First-principles data

Calculations on CaSr2Ba3K2 (space group R3m, no. 160) with GGA-PBE yield a volume of 60.3 Å^3/atom.

Calculations on AuPdNi2 (space group Pmm2, no. 25) with MACE-MPA-0 (machine-learned potential) yield a volume of 14.1 Å^3/atom.

Calculations on FeAsS (space group P21/c) with GGA-PBEsol yield a volume of 13.8 Å^3/atom. In the lab, it shows a volume of 14.62 Å³/atom (diffraction).

With PW91, we obtain for BaSrTi2O6 (space group Fm-3m) a volume of 12.6 Å^3/atom.

Calculations on Ni2BaAsP (space group I4mm, no. 107) with SevenNet-l3i5 (machine-learned potential) yield a volume of 19.6 Å^3/atom.

With AM05, we obtain for Zn2Pb6Se3Te5 (space group Amm2, no. 38) a volume of 30.3 Å^3/atom.

Calculations on NiRuSi2 (space group P2_1, no. 4) with GGA-PBE yield a volume of 12.3 Å^3/atom.

With PET-OMat-S (machine-learned potential), we obtain for Sn2GeSi (space group C2, no. 5) a volume of 29.0 Å^3/atom.

With EAM (force field), we obtain for bcc iron a volume of 11.8 Å^3/atom. Measurements on it find a volume of 11.64 Å³/atom (10 K, diffraction).

With GGA-PBE, we obtain for Al6P5Sb (space group Pmm2) a volume of 22.2 Å^3/atom.

With rVV10, we obtain for BiAsSb2S6 (space group Cm, no. 8) a volume of 25.3 Å^3/atom.

Calculations on cristobalite-type aluminum phosphate (space group I-4, no. 82) with GGA-PBE yield a volume of 16.0 Å^3/atom. When AlPO4 (P3221) is measured, the volume is 12.88 Å³/atom (298 K, diffraction).

Calculations on Bi2SbGaTe6 (space group Cm, no. 8) with rev-vdW-DF2 yield a volume of 32.6 Å^3/atom.

Calculations on BiSi2NbO8 (space group I-4m2, no. 119) with GGA-PBE yield a volume of 11.9 Å^3/atom.

Calculations on Si3CGe2 (space group P3m1) with PET-MAD-S 1.6 (machine-learned potential) yield a volume of 17.4 Å^3/atom.

With GGA-PBEsol, we obtain for K2RbTi3P3Br6 (space group P-62m) a volume of 28.1 Å^3/atom.

With GGA-PBEsol, we obtain for rock-salt lutetium bismuthide (space group Fm-3m, no. 225) a volume of 28.8 Å^3/atom.

Calculations on Cs2NbSbW2O12 (space group C2/m, no. 12) with GGA-PBEsol yield a volume of 15.4 Å^3/atom.

With vdW-DF, we obtain for GeSiO4 (space group Cmmm, no. 65) a volume of 9.2 Å^3/atom.

With vdW-DF-cx, we obtain for W3Ag (space group Fm-3m, no. 225) a volume of 16.1 Å^3/atom.

With PET-OMat-S (machine-learned potential), we obtain for L12 PdAu3 (space group Pm-3m) a volume of 17.2 Å^3/atom.

Calculations on GaInCu2O4 (space group P-3m1, no. 164) with GGA-PBE yield a volume of 12.9 Å^3/atom.

With LDA+U, we obtain for W2CuLi2O8 (space group P-1, no. 2) a volume of 10.1 Å^3/atom. In experiments on W2CuLi2O8 (P-1), the volume is 10.64 Å³/atom (diffraction).

Calculations on SnRbCsCl6 (space group F-43m, no. 216) with GGA-PBEsol yield a volume of 29.7 Å^3/atom.

Calculations on ruthenium aluminide (space group R-3m, no. 166) with GGA-PBEsol yield a volume of 13.2 Å^3/atom. As measured, RuAl (Pm-3m) has a volume of 13.39 Å³/atom (diffraction).

Calculations on B1 cadmium oxide with GGA-PBEsol yield a volume of 13.0 Å^3/atom. Experimentally, it has a volume of 12.95 Å³/atom (diffraction).

With PET-OMAD-S (machine-learned potential), we obtain for Hg2NaSI (space group P4/mmm, no. 123) a volume of 29.3 Å^3/atom.

With SevenNet-0 (machine-learned potential), we obtain for 6R-calcium digermanide (space group R-3m, no. 166) a volume of 24.1 Å^3/atom.

With PET-OMAD-S (machine-learned potential), we obtain for Li3LaAg4 (space group Im-3m) a volume of 19.8 Å^3/atom.

With GGA-PBEsol, we obtain for Zr3Hf2C2N3 (space group Immm, no. 71) a volume of 12.0 Å^3/atom.

With SevenNet-l3i5 (machine-learned potential), we obtain for MgCdZn2O4 (space group Pm) a volume of 13.4 Å^3/atom.

Calculations on MoTiS4 (space group Pm, no. 6) with DFT-LDA yield a volume of 16.9 Å^3/atom.